Q: What does PET-OMat-S (machine-learned potential) give for Zn2CuBa [Cmcm, no. 63]?
A: The wavenumber of the lowest-lying optical phonon at the Brillouin zone centre (negative if imaginary) is 40.73 cm⁻¹.

Q: What does PET-OMat-S (machine-learned potential) give for SnAlCo4Mn2 [R-3m, no. 166]?
A: The enthalpy of formation is -0.2 eV/atom.

Task: estimate the rVV10 result for C12H10I2CdN2O4 [P-1] (remark: without LO-TO splitting).
Answer: highest Γ-point phonon frequency 3124 cm⁻¹

Q: What does GGA-PBEsol give for Cd2Ag3LiGe2S4Se4 [C2, no. 5]?
A: The enthalpy of formation is -0.4 eV/atom.

Q: What does PBEsol+D3(BJ) give for Ga2ZnSeTe3 [C2, no. 5] (remark: doubtful)?
A: The hole effective mass mh* harmonically averaged over directions is 0.229 m_0.

Q: What does GGA-PBEsol give for A15 V3Pt [Pm-3n] (+1% biaxial strain in the (001) plane)?
A: The density of electronic states g(E) within roughly 0.2 eV on either side of the Fermi level is 1.444 states/eV per atom, the strain energy is 3.804 meV atom⁻¹ and the mean in-plane stress σ∥ (positive = tensile) is 4.585 GPa.

Q: What does GAM give for GaPdMg [P21/c, no. 14]?
A: The calculated E_gap is 0.0 eV.

Q: What does TM give for Mn6BGe2 [P-62m, no. 189] (uniaxial [11-20] strain of +1.5%)?
A: The net magnetization is 1.9 Bohr magnetons per atom.

Task: estimate the HSE06 result for SnGa2BaO6 [P4/mmm, no. 123].
Answer: density of electronic states g(E) within roughly 0.2 eV on either side of the Fermi level 0.155 states/eV per atom

Q: What does GGA-PBEsol give for Ni4FeMn3 [I4/mmm, no. 139]?
A: The average volume per atom is 12 Å3/atom.

Q: What does SevenNet-0 (machine-learned potential) give for NbRh2Cu3Al2 [P3m1]?
A: The wavenumber of the lowest-lying optical phonon at the Brillouin zone centre (negative if imaginary) is 63.63 cm⁻¹.

Q: What does r²SCAN give for Al3Ga4P6As [R3m, no. 160] (+0.5% biaxial strain parallel to (10-10))?
A: The average volume per atom is 21 Å3/atom.

Q: What does MS1 give for TlRhRuTi [F-43m, no. 216] (using the TiRuRhAl cell parameters)?
A: The density of electronic states g(E) within roughly 0.2 eV on either side of the Fermi level is 0.149 states/eV per atom.

Task: estimate the HSE06 result for FeTa7 [Im-3m, no. 229] (remark: without LO-TO splitting).
Answer: highest Γ-point phonon frequency 199 cm⁻¹

Q: What does HSE06 give for LuBiSi2O7 [C2]?
A: The average volume per atom is 13 Å3/atom.

Task: estimate the HSE06 result for Zn2Ni4Y3 [C2/m, no. 12] (using the Sc3Ni4Zn2 cell parameters).
Answer: calculated E_gap 0.0 eV

Q: What does EV93 give for InMnSrP [P4/nmm, no. 129]?
A: The net magnetization is 1.0 Bohr magnetons per atom.

Task: estimate the SOGGA result for Zr4ZnCdO [P-1].
Answer: density of electronic states g(E) within roughly 0.4 eV on either side of the Fermi level 0.814 states/eV per atom

Q: What does GGA-PBEsol give for Zn3Co2Fe3 [R3m, no. 160] (at a pressure of 3 GPa)?
A: The average volume per atom is 11 Å3/atom.

Q: What does vdW-DF2 give for Ca2Ta2O7 [Fd-3m]?
A: The modulus of rigidity (Hill average) is 95.16 GPa, the VRH Young's modulus is 234.1 GPa, the elastic constant C11 is 258.0 GPa, the elastic constant C12 is 87.54 GPa and the elastic constant C44 is 102.4 GPa.

Q: What does vdW-DF give for PbZrSi2O7 [C2] (remark: doubtful: it includes the strain energy of another functional's geometry)?
A: The enthalpy of formation is -2.7 eV/atom.

Task: estimate the GGA-PBEsol result for SrRu2S6 [P-31m].
Answer: average volume per atom 18 Å3/atom

Experimentally, PdTi (Pm-3m) has a volume of 16.08 Å³/atom (diffraction).
Task: estimate the r²SCAN result for B19 PdTi.
Answer: average volume per atom 15 Å3/atom

Task: estimate the SevenNet-l3i5 (machine-learned potential) result for FeRhSr2Si2 [P-4m2, no. 115].
Answer: wavenumber of the lowest-lying optical phonon at the Brillouin zone centre (negative if imaginary) 70.67 cm⁻¹